Computed values

AgInTe2 in P-4m2, No. 115, +3.6% shear strain between [001] and [110] / DFT-PBE / calculated E_g: 0.00 eV; vs observed: unstrained AgInTe2 (I-42d): band gap = 1.04 eV
ordered Sc0.5In0.5N in P4/mmm, No. 123, -3% uniaxial strain along [110] / DFT-PBEsol / lowest optical phonon frequency at Γ (imaginary shown as negative): 125.8 cm⁻¹
ordered Sr0.5Ca0.5NbO3 in P4/mmm, No. 123 / DFT (LDA) / average DOS within approximately ±0.2 eV of the Fermi level: 0.250 states/eV per atom
SnBi4Te7 in P-3m1, +1.5% biaxial strain in the (0001) plane / DFT (LDA) / mean atomic volume: 33.1 Å3/atom
MnTi2O4 in I-4m2, No. 119, on the lattice of MnCr2O4 / DFT-PBE / average DOS within approximately ±0.4 eV of the Fermi level: 0.454 states/eV per atom / DOS spin polarization near E_F: 7.01 % / maximum local spin moment: 4.122 μ_B
La2ScGaO6 in Fm-3m, No. 225 / MACE-MPA-0 (machine-learned potential) / G_Hill: 43.40 GPa / VRH Young's modulus: 120.2 GPa / second-order elastic constant C11: 305.5 GPa / second-order elastic constant C12: 109.7 GPa / second-order elastic constant C44: 23.38 GPa / polycrystalline Poisson's ratio ν (Hill average): 0.386
Sc2PbS4 in Pnma, No. 62, +3% uniaxial strain along [001] / MACE-MPA-0 (machine-learned potential) / total energy per atom referenced to zero strain: 3.569 meV atom⁻¹ / uniaxial normal stress (compression negative): 1.816 GPa
ZrMoN2 in P-3m1, at 2.5 GPa / revTPSS (remark: doubtful) / average DOS within approximately ±0.2 eV of the Fermi level: 0.301 states/eV per atom
AgPt3B in P6/mmm, No. 191 / PET-OMat-S (machine-learned potential) (remark: without LO-TO splitting) / ω_max(Γ): 612 cm⁻¹
LiYF4 in R-3m, No. 166 / DFT-r2SCAN / calculated E_g: 7.53 eV; vs observed: LiYF4 (scheelite, I41/a): band gap = 10.3 eV (single crystal)
luzonite Ga0.75Al0.25As / DFT-r2SCAN / lowest optical phonon frequency at Γ (imaginary shown as negative): 81.38 cm⁻¹
bcc Fe in Im-3m, No. 229 / revPBE / average DOS within approximately ±0.2 eV of the Fermi level: 0.923 states/eV per atom / average Fermi velocity: 4.213 10⁵ m/s / DOS spin polarization near E_F: 46.34 % / maximum local spin moment: 2.139 μ_B; vs observed: ordered moment = 2.18 μB (for Fe, net of 3d and 4s parts, neutron diffraction)